DFT results

awaruite (FeNi3), +2% biaxial strain in the (001) plane
functional: PBEsol
density of states N(E) averaged over approximately EF ± 0.2 eV: 0.770 states/eV per atom
spin polarization near the Fermi level: -59.49 %
maximum local spin moment: 2.850 μ_B
strain-induced change in total energy: 6.855 meV/atom
average in-plane stress (tensile positive): 4.984 GPa
measured: unstrained FeNi3 (Pm-3m): ordered moment 2.97 μB (for Fe, neutron diffraction)

ordered Mg0.25Cd0.25Zn0.5S (space group P3m1)
functional: LDA
enthalpy of formation: -0.98 eV per atom

Si2CN4 (space group Aea2), -2.4% biaxial strain in the (001) plane
functional: PBEsol
mean atomic volume: 12.8 Å³/atom

Li2PdO2 (space group Immm)
functional: PBE0@PBE
calculated minimum direct band gap: 4.456 eV

Pd5NiGeSi2 (space group Amm2)
functional: PBE
enthalpy of formation: -0.58 eV per atom

Mn3Ni (space group Pm-3m)
functional: PET-OMat-S (machine-learned potential)
bulk modulus K: 160 GPa

Sc2MnFeO6 (space group R3)
functional: rev-vdW-DF2+U
total magnetic moment per atom: 0.10 μB per atom

cuprite (Cu2O), +1.5% shear strain between [001] and [110]
functional: HSE06
calculated minimum direct band gap: 1.943 eV
measured: unstrained Cu2O (Pn-3m): band gap 2.02 eV

BaMn2Bi2 (space group I4/mmm)
functional: PET-OMat-S (machine-learned potential)
remark: doubtful: it relaxed to a cell whose proportions differ from the given one's by over 8%
mean atomic volume: 29.3 Å³/atom

alpha-PbO2-type SnO2
functional: PBE
calculated band gap: 0.99 eV
measured: SnO2 (Pbcn): band gap 3.74 eV (film, optical transmission)

SiO2 (space group P6322), at 2 GPa
functional: MACE-MPA-0 (machine-learned potential)
remark: without LO-TO splitting
highest optical phonon frequency at Γ: 1244 cm-1
measured: SiO2 (P42/mnm) at ambient pressure: highest zone-centre phonon 966.2 cm⁻¹ (Raman)

MnZrO3 (space group R-3)
functional: PBEsol
remark: doubtful
hole conductivity effective mass (directional harmonic mean): 3.778 m₀